compound & space group & case & method & remark & result & experiment \\
\hline
CdAlSbSe & No. 160 & -2% biaxial strain in the (0001) plane & DFT (PBEsol) & - & calculated min. direct gap 0.330 eV & - \\
MgHgS2 & R-3m & - & PBEsol+D3(BJ) & - & hole effective mass (harmonic mean over directions) 0.873 mₑ & - \\
zinc palladium platinum silicide (Zn2Pd3PtSi4) & No. 5 & - & DFT (PBEsol) & - & K0 140 GPa & - \\
Rb2NaRhI2Br4 & No. 12 & - & DD-r2SCANH & - & calculated VBM–CBM gap 3.73 eV & - \\
Hf3NbCN3 & No. 221 & - & DFT (PBEsol) & without LO-TO splitting & highest optical phonon frequency at Γ 604 cm⁻¹ & - \\
Cd3Hg2S4Te & No. 44 & - & DFT (r2SCAN) & - & wavenumber of the lowest-lying optical phonon at the Brillouin zone centre (negative if imaginary) 14.01 cm⁻¹ & - \\
rubidium scandium oxide (RbScO2) & No. 129 & at 3 GPa & r2SCAN+D3(BJ) & without LO-TO splitting & highest optical phonon frequency at Γ 799 cm⁻¹ & - \\
Pb5Se4Te & C2/m & +1.5% uniaxial strain along [001], other dimensions held & hybrid DFT (HSE06) & without LO-TO splitting & highest optical phonon frequency at Γ 132 cm⁻¹ & - \\
Zn5STe4 & No. 44 & - & DFT (LDA) & - & calculated min. direct gap 0.969 eV & - \\
Cs2AgInCl6 double perovskite & - & - & MACE-MPA-0 (machine-learned potential) & - & mean atomic volume 30.6 A^3/atom & volume = 28.68 Å³/atom (213 K, diffraction) \\
ZrPdAuSn & F-43m & - & HSE12s & - & wavenumber of the lowest-lying optical phonon at the Brillouin zone centre (negative if imaginary) 84.82 cm⁻¹ & - \\
NiCu3Ag2 & P-3m1 & - & OFR2 & - & mean atomic volume 13.1 A^3/atom & - \\
AgCd2GaSe3S & No. 8 & - & DFT (LDA) & doubtful: it includes the strain energy of another functional's geometry & ΔH_mix relative to AgCd2GaS4 (I-42m) and AgCd2GaSe4 (I-42m) 2.671 meV atom⁻¹ & - \\
chalcopyrite MgSiAs2 & - & - & SevenNet-l3i5+D3(BJ) (machine-learned potential) & without LO-TO splitting & highest optical phonon frequency at Γ 375 cm⁻¹ & - \\
ZnCdHgSe2Te & No. 8 & - & DFT (r2SCAN) & - & formation energy per atom -0.53 eV atom⁻¹ & - \\
Cs2Li4Br5Cl & I-42m & at 1 GPa & PET-OMat-S+D3(BJ) (machine-learned potential) & - & mean atomic volume 26.9 A^3/atom & - \\
In5P2As3 & No. 5 & - & hybrid DFT (HSE06) & - & calculated VBM–CBM gap 0.77 eV & In5P2As3 (alloy, F-43m): band gap = 0.79 eV (film, 77 K, photoluminescence) \\
La2Ag6AlGa3 intermetallic & No. 187 & - & DFT (PBEsol) & - & K0 90 GPa & - \\
InAl3PSb3 & R3m & -1% uniaxial strain along [11-20] & AM05 & - & mean atomic volume 28.3 A^3/atom & - \\
Sr2CaAu intermetallic & No. 99 & - & HISS & - & calculated VBM–CBM gap 0.00 eV & - \\
GaAl4N2As3 & No. 119 & - & DFT (PBEsol) & - & wavenumber of the lowest-lying optical phonon at the Brillouin zone centre (negative if imaginary) 61.37 cm⁻¹ & - \\
CuInTeS & No. 9 & - & DFT (r2SCAN) & doubtful: it includes the strain energy of another functional's geometry & ΔH_mix relative to CuInS2 (I-42d) and CuInTe2 (I-42d) 26.49 meV atom⁻¹ & - \\
platinum nickel aluminum germanide (Pt2Ni4AlGe5) & No. 139 & - & DFT (r2SCAN) & without LO-TO splitting & highest optical phonon frequency at Γ 295 cm⁻¹ & - \\
AgCu5 intermetallic & No. 123 & - & MACE-MPA-0 (machine-learned potential) & - & wavenumber of the lowest-lying optical phonon at the Brillouin zone centre (negative if imaginary) 74.96 cm⁻¹ & - \\
potassium beryllium antimonide (KBeSb) & No. 194 & - & EV93 & - & hole effective mass (harmonic mean over directions) 0.292 mₑ & - \\
ZrNi4Ga & F-43m & - & DFT (r2SCAN) & - & formation energy per atom -0.41 eV atom⁻¹ & - \\
Rb2MgSiS4 & No. 121 & - & HSE06+BSE & - & n at 589 nm including e–h interaction 2.188 & - \\
VCu3 & Pm-3m & on the lattice of VIr3 & hybrid DFT (HSE06) & - & wavenumber of the lowest-lying optical phonon at the Brillouin zone centre (negative if imaginary) 143.0 cm⁻¹ & - \\
Sb2S2Se & No. 166 & - & TASK & doubtful & hole effective mass (harmonic mean over directions) 1.810 mₑ & - \\
Ti2AgZnGa2 intermetallic & No. 187 & at 12 GPa & OFR2 & - & density of electronic states g(E) within roughly 0.2 eV on either side of the Fermi level 0.580 states/eV per atom & - \\
sodium aluminum gallium sulfide (Na2AlGaS4) & No. 82 & - & AM05 & - & calculated VBM–CBM gap 3.19 eV & - \\
BSi2Sb & I-42d & - & SevenNet-0 (machine-learned potential) & - & formation energy per atom 0.08 eV atom⁻¹ & - \\